Computed values

According to LDA, HfWN$_{2}$ (P-6m2, #187) (+2% (10-10) biaxial strain) has a volume of 10.9 Å3/atom.
According to GFN1-xTB (tight binding), Ga$_{7}$As$_{6}$Sb (I-4m2, #119) (-1.6% (001) biaxial strain) has a volume of 24.4 Å3/atom.
According to LDA (VWN), NiPt (R-3m) (remark: doubtful: it includes the strain energy of another functional's geometry) has an E − E(P2) of 11.60 meV atom⁻¹.
According to LAK, ZnGaAlSe$_{4}$ (I-4, #82) has a ΔE$_{f}$ of -0.89 eV atom⁻¹.
According to PBE+D3(BJ), ScCl$_{3}$ (R-3, #148) (+1.5% (0001) biaxial strain) has a lattice constant a of 6.447 angstrom, a c of 17.62 angstrom, a mass density of 2.377 g/cm^3, a mean nearest-neighbour distance of 2.498 angstrom, a minimum first-shell distance around Sc of 2.498 angstrom and a longest Sc–neighbour distance in the first coordination sphere of 2.499 angstrom. In experiments on unstrained ScCl3 (BiI3 type, R-3), a = 6.384, c = 17.78 Å. In experiments on unstrained ScCl3 (R-3), the density is 2.4 g/cm³ (298 K).
At the PBE level, Sn$_{2}$Si$_{5}$Ge$_{7}$ (Imm2, #44) (Imm2 configuration, 29% heteroatomic pairs) (remark: doubtful: it includes the strain energy of another functional's geometry) shows a ΔE$_{f}$ of 0.08 eV atom⁻¹.
According to r²SCAN, WMoC$_{2}$ (Pmm2, #25) has a volume of 10.4 Å3/atom.
At the RPBE level, GaAlCO (P3m1) (at 5 GPa) shows a theoretical electronic band gap of 0.00 eV.
According to r2SCAN+rVV10, CuGeSSe (Pmn2$_{1}$, #31) has an electronic DOS in a window of about ±0.2 eV centered on the Fermi energy of 0.423 states/eV per atom.
At the PBE level, Ge (I4/mmm, #139) (input symmetry Immm) (remark: doubtful: it includes the strain energy of another functional's geometry) shows an E − E(diamond structure) of 307.5 meV atom⁻¹.
According to PET-OMAD-S+D3(BJ) (machine-learned potential), zinc-blende InAs (F-43m) (-2.4% biaxial strain in the (001) plane) has a lowest q = 0 optical phonon frequency ν$_{opt}$ (minus sign if imaginary) of 222.2 cm^-1.
At the PBE level, RuIr$_{3}$O$_{8}$ (R-3, #148) (-2.4% (0001) biaxial strain) shows a volume of 9.6 Å3/atom.
According to SevenNet-l3i5 (machine-learned potential), Na$_{2}$GaAlO$_{4}$ (P-3m1, #164) has a ΔE$_{f}$ of -1.86 eV atom⁻¹.
At the PBEsol level, a sheet of TiSSe (on the lattice of SnSSe) (remark: doubtful) shows an electron affinity χ of 5.39 eV.
According to PET-OMAD-S (machine-learned potential), rock-salt ZrN (Fm-3m, #225) (+1.6% (001) biaxial strain) has a lowest q = 0 optical phonon frequency ν$_{opt}$ (minus sign if imaginary) of 455.1 cm^-1.
According to WC, HfO$_{2}$ (P4$_{2}$/nmc, #137) (-1% (110) biaxial strain) has a theoretical electronic band gap of 4.49 eV. When unstrained HfO2 (monoclinic, P21/c) is measured, the band gap is 5.7 eV.
At the rev-vdW-DF2 level, MoTiSe$_{3}$Te (P2$_{1}$/m, #11) (+1% axial strain in the [100] direction) shows a longest Se–neighbour distance in the first coordination sphere of 2.587 angstrom and an average lateral strain of -0.343 %.
At the PBEsol level, rock-salt AgBr (Fm-3m, #225) (-0.5% (111) biaxial strain) (remark: without LO-TO splitting) shows a highest Γ-point phonon frequency of 90 cm^-1. As measured, unstrained AgBr (Fm-3m) has a highest zone-centre phonon of 79 cm⁻¹ (290 K, far-infrared reflection).
According to HSE03, a sheet of HfZrS2Se2 (+2% biaxial strain in its plane) has an electron affinity χ of 4.95 eV.
At the PBE level, Ti$_{2}$NBr (P-6m2, #187) (-2% (0001) biaxial strain) shows a theoretical electronic band gap of 0.00 eV.
At the PW91 level, double perovskite Ba$_{2}$LiOsO$_{6}$ (remark: doubtful: the smearing may have much effect on the result) shows a magnetic moment per atom of 0.00 μB per atom.
At the PBE level, LuGa2AlO6 (Cm) (at 3 GPa) shows a mass density of 6.177 g/cm^3, a mean nearest-neighbour distance of 1.879 angstrom and an average Lu-site bond length (4 nearest neighbors) of 2.192 angstrom.
According to PBE, Co$_{2}$Ag$_{2}$In$_{3}$Al$_{3}$ (Pm, #6) has a theoretical electronic band gap of 0.00 eV.
At the PBEsol level, NiRu (P4/mmm, #123) shows a volume of 11.9 Å3/atom.